| formula | symmetry | method | computed E_gap [eV] | measured |
|---|---|---|---|---|
| PdSi₁₅C₁₆ | I4̄2m | HSE06 hybrid DFT | 0.7 | - |
| NiHf₂N₂ | P3̄m1 | r2SCAN meta-GGA | 0.0 | - |
| LiNbO3-type FeScO₃ | - | HSE06 hybrid DFT | 4.0 | - |
| AgCdGaTe₃ | Cm | HSE06 hybrid DFT | 0.7 | - |
| Ni3In2Se2 | R-3m | r2SCAN meta-GGA | 0.0 | - |
| BiSeCl (bismuth selenide chloride) | Pnma | G0W0 with spin-orbit coupling | 2.2 | - |
| Rb₂PtAs₂ | Cmcm | r²SCAN+rVV10 | 0.6 | - |
| SrBe₃O₄ | P6̄2c | HSE06 hybrid DFT | 5.7 | - |
| Ag₂CdGeS₄ | Pmn2₁ | an optimally tuned hybrid with spin-orbit coupling | 2.1 | Ag2CdGeS4 (Pna21): band gap = 2.32 eV (UV/vis/NIR diffuse reflectance) |
| SrCu₂O₂ | I4₁/amd | DD-r²SCANH with spin-orbit coupling | 3.5 | band gap = 3.2 eV (p-type) |
| AgIn₂AsTe₂ | I4̄m2 | HSE06 hybrid DFT | 0.5 | - |
| CdI | P3̄m1 | rev-vdW-DF2 | 1.4 | - |